Calculated properties

| crystal | space group | theory | remark | volume [Å³ per atom] | experimental value |
|---|---|---|---|---|---|
| MgBeSn2As4 | I-4 | MACE-MPA-0 (machine-learned potential) | - | 25.4 | - |
| rhombohedral BaTl$_{2}$O$_{2}$ | #166 | SevenNet-0+D3(BJ) (machine-learned potential) | - | 23.1 | - |
| NiAs-type NiS | - | r²SCAN | - | 13.1 | volume = 13.60 Å³/atom (diffraction) |
| monoclinic TiWNi$_{2}$Si$_{2}$ | #11 | SevenNet-0 (machine-learned potential) | - | 13.1 | - |
| orthorhombic TaRu$_{3}$Co$_{2}$Al$_{4}$ | #38 | r²SCAN | - | 13.2 | - |
| tetragonal ordered Ti$_{0.75}$Zr$_{0.25}$O$_{2}$ | #121 | PBEsol+U | - | 10.2 | - |
| Ti3AuAl2 | Cmmm | r²SCAN | - | 16.1 | - |
| trigonal Na$_{2}$LiCoH$_{6}$ | #164 | HSE | - | 10.5 | - |
| Cs2AgFeCl6 | Fm-3m | r²SCAN | not the ground state | 27.2 | - |
| rhombohedral ordered Mg$_{0.4}$Zn$_{0.6}$S$_{0.4}$Te$_{0.6}$ | #160 | HSE | - | 26.7 | - |
| tetragonal Sn$_{4}$S$_{5}$ | #87 | r²SCAN | - | 24.5 | - |
| orthorhombic Sb$_{4}$SiSe$_{4}$S$_{4}$ | #44 | MS2 | - | 27.3 | - |
| orthorhombic AuIn$_{3}$ | #59 | GGA-PBEsol | - | 23.0 | - |
| Cs2Rb2KNaAs2 | P3m1 | r²SCAN | - | 40.5 | - |
| tetragonal HfCoSi | #129 | r²SCAN+rVV10 | - | 14.4 | - |
| tetragonal La$_{2}$YNi$_{2}$B$_{2}$N$_{3}$ | #139 | r²SCAN | - | 13.4 | - |
| cubic CdPb$_{3}$S$_{4}$ | #221 | r²SCAN+rVV10 | - | 24.8 | - |
| monoclinic ordered In$_{0.8}$Al$_{0.2}$P$_{0.4}$Sb$_{0.6}$ | #8 | SevenNet-l3i5 (machine-learned potential) | - | 30.8 | - |
| tetragonal BaMgAg$_{2}$In | #119 | PET-MAD-S 1.6 (machine-learned potential) | - | 26.4 | - |
| monoclinic La$_{8}$Pd$_{2}$Se$_{2}$S$_{3}$O | #12 | GGA-PBEsol | - | 24.8 | - |
| orthorhombic In$_{2}$HfO$_{5}$ | #63 | HSE | - | 14.2 | - |
| CuAgMoTe4 | P222 | rev-vdW-DF2 | - | 29.9 | - |
| monoclinic ordered HfSe$_{1.75}$S$_{0.25}$ | #6 | HSE06+D3(BJ) | - | 23.7 | - |
| monoclinic Sb$_{2}$TeSe$_{4}$ | #12 | rev-vdW-DF2 | doubtful | 31.9 | - |